Computed values

[DFT-HSE06] HfO2:(Si,Ti) in the polar Pca2₁ phase, on 3.12% and 3.12% of cation sites respectively, unstressed, disorder represented by a single Hf30SiTiO64 quasirandom cell (remark: not checked against measurements): a-axis lattice parameter = 5.278 Å, cell length b = 5.011 Å, c-axis lattice constant = 5.043 Å
[DFT-r2SCAN] Ca2MgPt2 [Immm, no. 71]: a-axis length = 4.2929 Å, unit cell dimension b = 5.8387 Å, c lattice constant = 8.7651 Å
[DFT-r2SCAN] wurtzite GaN co-doped with Zn (12.5% of cation sites) and Ti (12.5% of cation sites), unstressed, disorder represented by a single Ga36Zn6Ti6N48 quasirandom cell (remark: not checked against measurements): a-axis lattice parameter = 3.211 Å, c-axis lattice constant = 5.187 Å
[r2SCAN+rVV10] rutile TiO2 with 2 La_Ti and 1 V_O per 8-f.u. cell, lowest-energy config. found, (110) film strained to match SnO2, s.g. P1, ideal rutile axes a ≤ b (remark: not checked against measurements; the rutile cell is probably only metastable; the rutile cell is partly reconstructed; for one orientation of the dopants): cell length a = 4.860 Å, unit-cell dimension b = 4.981 Å, c lattice parameter = 3.230 Å, volume per formula unit = 37.64 Å³, largest deviation of α, β or γ from 90° = 14.4 deg
[DFT (LDA)] polar orthorhombic (Pca21) HfO2 with 12.5% Si on the cation sites, the dopants filling adjacent cation planes in turn, normal to the a axis, Hf28Si4O64 cell at its equilibrium lattice parameters (remark: not checked against measurements): a-axis lattice parameter = 5.127 Å, cell length b = 4.934 Å, c-axis lattice constant = 4.976 Å
[DFT (LDA)] TiO2/HfO2 superlattice (anatase structure, (001) orientation), alternating layers 3 and 1 cation planes thick, no external stress, P-421m structure, ideal anatase setting with a ≤ b (remark: not checked against measurements): cell length a = 3.795 Å, unit-cell dimension b = 3.795 Å, c lattice parameter = 9.730 Å, volume per formula unit = 35.03 Å³
[DFT-r2SCAN] zinc blende Al0.67Sc0.33N with compensating vacancies on 4.17% of the cation sites and compensating vacancies on 4.17% of the N sites, stress-free, one quasi-random Al30Sc16N46 cell: a-axis lattice parameter = 4.536 Å
[DFT (LDA)] wurtzite AlN co-doped with Ca (16.7% of cation sites) and Hf (16.7% of cation sites), (0001) thin film under +3% biaxial strain, one quasirandom Al32Ca8Hf8N48 supercell (remark: not checked against measurements): a-axis lattice parameter = 3.376 Å, c-axis lattice constant = 4.891 Å
[DFT-r2SCAN] B2 OsAl: a-axis length = 2.9976 Å [measured: a = 3.005 Å (CsCl type)]
[r2SCAN+rVV10] scandium-doped wurtzite AlN (16.7% of cation sites), (0001) thin film under 0% biaxial strain, one quasirandom Al40Sc8N48 supercell (remark: not checked against measurements): a-axis lattice parameter = 3.180 Å, c-axis lattice constant = 4.997 Å
[DFT-r2SCAN] LiCu2Ge [Fm-3m, no. 225]: a-axis length = 5.8325 Å [measured: a = 5.892 Å (diffraction)]
[DFT-HSE06] orthorhombic Pca2_1 Hf0.5Zr0.5O2:Mg (3.12% of cation sites) with compensating vacancies on 1.56% and additional uncompensated vacancies on 3.12% of the O sites, unstressed, disorder represented by a single Zr16Hf15MgO61 quasirandom cell (remark: not checked against measurements): a-axis lattice parameter = 5.230 Å, cell length b = 5.042 Å, c-axis lattice constant = 5.072 Å